[vdW-DF-C09] Ba2 O6 Pb1 Zr1 (Fm-3m, no. 225), -1% uniaxial strain along [111]: V/N = 15.3 Å3/atom
[LDA] Mo1 W3 (P4/mmm, no. 123): V/N = 15.3 Å3/atom
[r2SCAN+rVV10] As1 Mg2 Na2 Sb1 (P4/nmm, no. 129), 2 + 2 superlattice: V/N = 24.8 Å3/atom
[r2SCAN] Cd1 Ga1 Zr4 (I422, no. 97), +2% uniaxial strain along [110]: V/N = 21.5 Å3/atom
[PBEsol] Ga1 P1: V/N = 20.1 Å3/atom [experiment: volume = 20.24 Å³/atom (diffraction)]
[LDA] Li1 Na1 O1 (F-43m, no. 216): V/N = 10.8 Å3/atom
[r2SCAN] Cs2 H4 Mg1 (I4/mmm, no. 139), -1.6% uniaxial strain along [100]: V/N = 19.4 Å3/atom [experiment: unstrained Cs2 H4 Mg1 (Pnma): volume = 23.59 Å³/atom (diffraction)]
[SCAN+rVV10] Ga2 Pd2 Sc1 (P-3m1, no. 164): V/N = 17.2 Å3/atom